First-principles data

HSEsol predicts that the (110) surface of ScAlN2 in P4/mmm (8.7 Å film) has a calculated energy gap of 2.49 eV.
HSE06@PBE predicts that the (100) surface of GeSiO4 in Cmmm (9.1 Å film) has a calculated energy gap of 4.59 eV.
r2SCAN predicts that WMoTe4 in Cm has a calculated energy gap of 1.00 eV.
GLLB-SC predicts that the (001) face of rocksalt barium selenide in Fm-3m (13.1 Å thick) has a calculated energy gap of 3.98 eV. Experiment gives bulk BaSe (Fm-3m) a band gap of 3.7 eV.
optB88-vdW gives LiIr3 in Imm2 a calculated energy gap of 0.00 eV.
PBE gives hexagonal Mn3Ga (remark: not the ground state) a calculated energy gap of 0.00 eV. Experiment gives Mn3Ga (tetragonal DO22, I4/mmm) a band gap of 0 eV (a metal, no gap).
r2SCAN+rVV10 predicts that NbWMoS6 in Cm has a calculated energy gap of 0.00 eV.
PBE gives the (010) face of NbW4 in Fmmm (9.0 Å thick) a calculated energy gap of 0.00 eV.
BLYP predicts that a (001) thin film of tantalum monoboride (TaB) (ca. 8 Å thick, outermost tantalum exchanged for tungsten) has a calculated energy gap of 0.00 eV.
HSE06@PBE gives CsNaH2O2 in Pm a calculated energy gap of 4.11 eV.
HSE06@PBE gives the (11-20) face of Ca2SeTe in R3m (7.1 Å thick) a calculated energy gap of 3.02 eV.
r2SCAN predicts that the (111) face of Be3Mn in Pm-3m (5.6 Å thick) has a calculated energy gap of 0.00 eV.
r2SCAN gives Ca2NI in R-3m a calculated energy gap of 2.68 eV.
HSE06+D3(BJ) gives the (10-10) face of α-Na2MgPb (4.5 Å thick) a calculated energy gap of 0.48 eV. Experimentally, bulk Na2MgPb (P63/mmc) has a band gap of 0 eV (metallic, no gap).
HSE06@PBE gives the (010) face of GeSnO4 in Cmmm (6.6 Å thick) a calculated energy gap of 2.85 eV.
PBEsol predicts that HfGeSi2O8 in C2 has a calculated energy gap of 4.35 eV.